DFT results

Calculations on ordered Ta0.2Nb0.8N [P-6m2] (+2.4% biaxial strain in the (11-20) plane) with r2SCAN yield a mean atomic volume of 11.2 Å3/atom.
Measurements on WPO5 (Pnma) find a = 11.188, b = 5.228, c = 6.558 Å (single crystal, single-crystal X-ray diffraction at room temperature, on the paper's own axes). With PBEsol, we obtain for WPO5 [Pnma] (+1% uniaxial strain along [010]) a lattice constant a of 11.21 Å, a b lattice parameter of 5.377 Å, a cell parameter along the c axis of 6.608 Å, a ρ of 4.917 g/cm³, a mean nearest-neighbor separation of 1.626 Å and a shortest bond length from O to its first coordination sphere of 1.525 Å.
With TPSS, we obtain for NiGa2S4 [C2/m] (+1% uniaxial strain along [010]) a net spin moment of 0.00 μB per atom.
With PBE, we obtain for ordered Ge1.5Sn1.5N4 [P-6] (remark: doubtful) a directionally averaged hole effective mass (harmonic mean) of 2.321 m_0.
Experimentally, CoSi2 (Fm-3m) has a volume of 12.87 Å³/atom (diffraction). With optB86b-vdW, we obtain for CaF2-type cobalt disilicide a mean atomic volume of 12.7 Å3/atom.
Calculations on Ba3SrSi8 [Cmmm] (+1.6% biaxial strain in the (001) plane) with PBEsol yield a lattice constant a of 8.461 Å, a b lattice parameter of 9.971 Å, a cell parameter along the c axis of 6.929 Å, a ρ of 4.115 g/cm³, a mean nearest-neighbor separation of 2.705 Å and a shortest bond length from Sr to its first coordination sphere of 3.341 Å.
With PBE+U, we obtain for Na8Ag6Mn2O9 [P-3] a net spin moment of 0.00 μB per atom.
Calculations on ordered Ga0.5Sc0.5N [P4/mmm] with PBEsol yield a ρ of 5.676 g/cm³, a mean nearest-neighbor separation of 2.180 Å, a lattice constant a of 3.082 Å, a cell parameter along the c axis of 4.394 Å and an average distance from the Ga site to its 6 nearest neighbors of 2.185 Å.